Q: What does DFT (r2SCAN) give for orthorhombic IrZrAs in Pnma?
A: The computed VBM–CBM gap is 0.0 eV.

Q: What does DFT (r2SCAN) give for the (011) surface of Mn6Co5Ge in Imm2?
A: The E_surf is 2.2 J/m2.

Q: What does DFT (PBEsol) give for cubic Ir₄Ca₃Ge₄ in I-43m?
A: The atomic volume is 20 Å³ per atom.

Task: estimate the the study of doping limits (r2SCAN+rVV10, against HSE06's band edges) result for orthorhombic Cd₂HgTe₂S in Cmc2₁.
Answer: upper limit of the Fermi level under n-type doping, measured down from the CBM -0.28 eV and p-type pinning level E_pin − E_VBM -0.14 eV

Q: What does r2SCAN+U give for orthorhombic manganese orthovanadate?
A: The E_f(V_O) at the surface is 3.56 eV.

Q: What does r2SCAN+rVV10 give for orthorhombic lanthanum scandate?
A: The computed VBM–CBM gap is 4.5 eV.
Experiment gives it a band gap of 6.0 eV (onset of optical conductivity).

Q: What does r2SCAN+rVV10 give for orthorhombic Sn₇Ti₃O₂₀ in Cmmm?
A: The E_f is -2.4 eV atom⁻¹.

Task: estimate the the study of a defect (r2SCAN, against HSE06's band edges, with one trapped carrier's self-interaction removed) result for Li on Mg's site in Mg3BN3 in P4/mmm.
Answer: defect formation energy for a midgap Fermi level, minimized over the allowed atomic chemical potentials 0.48 eV

Q: What does DFT (r2SCAN) give for hexagonal Bi₂NiZr₆ in P-62m?
A: The net magnetic moment μ is 0.0 μB per atom.

Task: estimate the DFT (r2SCAN) result for a (110) slab of orthorhombic GaNi₉Y₂ in Cmmm.
Answer: E_surf 2.0 J/m2

Task: estimate the r2SCAN+D4 result for monoclinic GaB₁₅Se₁₆ in Cm.
Answer: mass density 4.62 g/cm³ and ΔE vs. competing phases 53 meV/atom

Task: estimate the DFT (r2SCAN) result for rhombohedral NbZr₄C₅ in R-3m.
Answer: E_f -0.9 eV atom⁻¹

Task: estimate the DFT (r2SCAN) result for orthorhombic PtSrGe₂ in Immm.
Answer: lowest antisite pair formation energy 1.07 eV

Task: estimate the DFT (LDA) result for a (20-23) slab of hexagonal ordered Hf₀.₅Zr₀.₅ in P-6m2.
Answer: E_surf 2.0 J/m2

Q: What does DFT (r2SCAN) give for orthorhombic V₃GeN in Cmcm?
A: The mass density is 6.78 g/cm³, the ΔE vs. competing phases is 18 meV/atom, the E_coh per atom is 5.34 eV atom⁻¹ and the total DOS at the Fermi energy is 0.73 per eV per atom.

Q: What does hybrid DFT (HSE06) give for orthorhombic indium titanate (In₂TiO₅) in Pnma?
A: The computed VBM–CBM gap is 3.7 eV.